With r²SCAN+rVV10, we obtain for substitutional vanadium on the W site in NbWSe4 (P-6m2, No. 187) (on 1 of 4 sublattice sites) an a-axis lattice constant of 3.390 Å, a c-axis length of 12.93 Å, an average bond length at the dopant site (6 nearest neighbors) of 2.506 Å and a ΔV_atom/V_atom of 0.035 %. Calculations on substitutional Ag on the Pt site (Ag_Pt) in Co3Pt2Ni2 (I4/mmm, No. 139) (doped with 25% silver) with DFT-PBE yield an a-axis lattice constant of 2.660 Å, a c-axis length of 24.75 Å, an average bond length at the dopant site (12 nearest neighbors) of 2.685 Å and a ΔV_atom/V_atom of 0.811 %. With DFT-PBEsol, we obtain for ordered Ta2Se0.5S0.5 (P4mm, No. 99) an a-axis lattice constant of 3.329 Å, a c-axis length of 9.418 Å, a density of 13.28 g/cm3, a ⟨dNN⟩ of 2.634 Å and a minimum interatomic distance of 2.530 Å. Calculations on substitutional As on the S site (As_S) in Cd3SSe2 (P-3m1, No. 164) (on 1 of 4 sublattice sites) with DFT-PBEsol yield an a-axis lattice constant of 3.940 Å, a c-axis length of 9.678 Å, an average bond length at the dopant site (6 nearest neighbors) of 2.754 Å and a ΔV_atom/V_atom of 0.877 %. Calculations on NiN2O6 (Pa-3, No. 205) with DFT-PBE yield an a-axis lattice constant of 7.500 Å. As measured, it has a = 7.31 Å (diffraction). Calculations on P substituting for Se in 1T-TiSe2 (P-3m1) (5.56% P) with PBE+D3(BJ) yield an a-axis lattice constant of 3.474 Å, a c-axis length of 5.812 Å, an average bond length at the dopant site (3 nearest neighbors) of 2.420 Å and a ΔV_atom/V_atom of -1.208 %. With DFT-PBE, we obtain for ordered Sn0.2Si0.8C (Cm, No. 8) an a-axis lattice constant of 10.59 Å, a cell length b of 3.186 Å, a c-axis length of 7.830 Å, a density of 4.203 g/cm3, a ⟨dNN⟩ of 1.915 Å and a mean separation ⟨d⟩ between tin and its 4 closest neighbors of 2.145 Å. Calculations on substitutional Sb on the Sn site (Sb_Sn) (site 2 of 2) in ordered Sn0.2Ge0.2Si0.6 (R3m, No. 160) (on 1 of 6 sublattice sites) with DFT (r2SCAN) yield an a-axis lattice constant of 4.036 Å, a c-axis length of 49.59 Å, an average bond length at the dopant site (4 nearest neighbors) of 2.582 Å and a ΔV_atom/V_atom of -0.213 %. With DFT (r2SCAN), we obtain for substitutional Al on the Si site (Al_Si) (site 1 of 8) in ordered Ta0.5Nb0.5Si2 (P2, No. 3) (doped with 8.33% aluminum) an a-axis lattice constant of 4.797 Å, a cell length b of 8.308 Å, a c-axis length of 6.608 Å, an average bond length at the dopant site (14 nearest neighbors) of 2.861 Å and a ΔV_atom/V_atom of 1.016 %. With DFT-PBEsol, we obtain for substitutional Ge on the P site (Ge_P) (site 1 of 5) in ordered In0.8Al0.2P (R3m, No. 160) (doped with 5% germanium) an a-axis lattice constant of 4.103 Å, a c-axis length of 50.42 Å, an average bond length at the dopant site (4 nearest neighbors) of 2.519 Å and a ΔV_atom/V_atom of 0.652 %. Calculations on substitutional In on the Ge site (In_Ge) (site 5 of 6) in ordered Ge0.75Si0.25 (P3m1, No. 156) (on 1 of 24 sublattice sites) with DFT-PBEsol yield an a-axis lattice constant of 3.975 Å, a c-axis length of 13.11 Å, an average bond length at the dopant site (4 nearest neighbors) of 2.543 Å and a ΔV_atom/V_atom of 1.278 %. With DFT-PBEsol, we obtain for indium antimonide (P3m1, No. 156) an a-axis lattice constant of 4.601 Å and a c-axis length of 7.577 Å. With DFT (r2SCAN), we obtain for hexagonal close-packed platinum an a-axis lattice constant of 2.737 Å and a c-axis length of 4.766 Å. With DFT-PBEsol, we obtain for substitutional In on the Zr site (In_Zr) in ZrNbO4 (P-4m2, No. 115) (on 1 of 4 sublattice sites) an a-axis lattice constant of 3.550 Å, a c-axis length of 5.148 Å, an average bond length at the dopant site (4 nearest neighbors) of 2.102 Å and a ΔV_atom/V_atom of 1.267 %. Calculations on ZnTe (F-43m) with DFT (r2SCAN) yield an a-axis lattice constant of 6.114 Å. When it is measured, a = 6.104 Å (300 K). With DFT-PBEsol, we obtain for substitutional Sb on the Si site (Sb_Si) in TaSiC2 (R3m, No. 160) (on 1 of 16 sublattice sites) an a-axis lattice constant of 3.198 Å, a c-axis length of 16.66 Å, an average bond length at the dopant site (4 nearest neighbors) of 2.162 Å and a ΔV_atom/V_atom of 1.226 %. With r²SCAN+D3(BJ), we obtain for substitutional Bi on the Sn site (Bi_Sn) in ZrSnTe4 (P-3m1, No. 164) (on 1 of 4 sublattice sites) an a-axis lattice constant of 4.059 Å, a c-axis length of 13.59 Å, an average bond length at the dopant site (6 nearest neighbors) of 3.049 Å and a ΔV_atom/V_atom of 1.282 %. With DFT-PBEsol, we obtain for substitutional Al on the Si site (Al_Si) in titanium orthosilicate (Cmmm, No. 65) (doped with 12.5% aluminum) an a-axis lattice constant of 6.250 Å, a cell length b of 6.295 Å, a c-axis length of 2.803 Å, an average bond length at the dopant site (6 nearest neighbors) of 1.903 Å and a ΔV_atom/V_atom of 0.814 %. Calculations on CdHg2S3 (P3m1, No. 156) with DFT-PBEsol yield an a-axis lattice constant of 4.154 Å and a c-axis length of 10.15 Å. With DFT-PBEsol, we obtain for substitutional P on the O site (P_O) (next to 1 Cd, 2 Mg and 1 Zn) in ordered Mg0.25Cd0.25Zn0.5O (Pm, No. 6) (on 1 of 16 sublattice sites) an a-axis lattice constant of 5.905 Å, a cell length b of 3.363 Å, a c-axis length of 5.524 Å, an average bond length at the dopant site (4 nearest neighbors) of 2.422 Å and a ΔV_atom/V_atom of 2.262 %. Calculations on substitutional Si on the In site (Si_In) (next to 3 P and 1 Sb) in ordered InP0.25As0.25Sb0.5 (R3m, No. 160) (6.25% Si-doped, under -0.5% (0001) epitaxial strain) with DFT-PBE yield an a-axis lattice constant of 4.471 Å, a c-axis length of 43.82 Å, an average bond length at the dopant site (4 nearest neighbors) of 2.497 Å and a ΔV_atom/V_atom of -1.045 %. Calculations on substitutional As on the Te site (As_Te) (site 2 of 3) in ordered Cd0.75Hg0.25S0.25Te0.75 (Pm, No. 6) (on 1 of 12 sublattice sites) with DFT-PBEsol yield an a-axis lattice constant of 7.347 Å, a cell length b of 4.404 Å, a c-axis length of 7.737 Å, an average bond length at the dopant site (4 nearest neighbors) of 2.567 Å and a ΔV_atom/V_atom of -1.700 %. Calculations on substitutional Cl on the O site (Cl_O) (next to 2 Ge and 1 Si) in ordered Sn0.25Ge0.5Si0.25O2 (C2/m, No. 12) (doped with 6.25% chlorine) with DFT (r2SCAN) yield an a-axis lattice constant of 9.409 Å, a cell length b of 5.867 Å, a c-axis length of 4.673 Å, an average bond length at the dopant site (3 nearest neighbors) of 2.377 Å and a ΔV_atom/V_atom of 11.27 %. Calculations on Pb substituting for Sc in Sc2Ti2O7 (C2/m) (16.7% Pb) with DFT-PBEsol yield an a-axis lattice constant of 6.411 Å, a cell length b of 8.941 Å, a c-axis length of 5.177 Å, an average bond length at the dopant site (6 nearest neighbors) of 2.328 Å and a ΔV_atom/V_atom of 2.447 %. Calculations on AlGaAs2 (Cm) with DFT (r2SCAN) yield an a-axis lattice constant of 14.89 Å, a cell length b of 4.002 Å, a c-axis length of 6.925 Å and a ∠(a, c) of the conventional cell of 117.7 °. With DFT-PBE, we obtain for Al substituting for Si in beta-Si3N4 (P63/m) (1 in 12) an a-axis lattice constant of 7.708 Å, a c-axis length of 2.938 Å, an average bond length at the dopant site (4 nearest neighbors) of 1.842 Å and a ΔV_atom/V_atom of 1.663 %. Calculations on InScAlN3 (Imm2) with DFT-PBE yield an a-axis lattice constant of 3.125 Å, a cell length b of 4.516 Å, a c-axis length of 9.388 Å, a density of 5.734 g/cm3, a ⟨dNN⟩ of 2.141 Å and a mean separation ⟨d⟩ between indium and its 6 closest neighbors of 2.290 Å. With DFT-PBE, we obtain for Zn substituting for Pt in CoPtAl2 (P4/mmm) (1 in 8) an a-axis lattice constant of 2.985 Å, a c-axis length of 5.939 Å, an average bond length at the dopant site (14 nearest neighbors) of 2.794 Å and a ΔV_atom/V_atom of -0.135 %. Calculations on Si2CGe (Pmc2_1, No. 26) with DFT-PBE yield an a-axis lattice constant of 3.455 Å, a cell length b of 6.147 Å and a c-axis length of 5.753 Å. With DFT-PBEsol, we obtain for TiVO4 (Pmn2_1, No. 31) an a-axis lattice constant of 3.712 Å, a cell length b of 5.891 Å, a c-axis length of 8.784 Å, a density of 2.815 g/cm3, a ⟨dNN⟩ of 1.793 Å and a minimum interatomic distance of 1.701 Å. Calculations on LaYCu2Sb4 (P4mm, No. 99) with DFT-PBEsol yield an a-axis lattice constant of 4.298 Å and a c-axis length of 9.959 Å. Calculations on ordered Hf0.375Zr0.125Ti0.5Si (Pm, No. 6) with DFT-PBEsol yield an a-axis lattice constant of 6.689 Å, a cell length b of 3.692 Å and a c-axis length of 10.18 Å.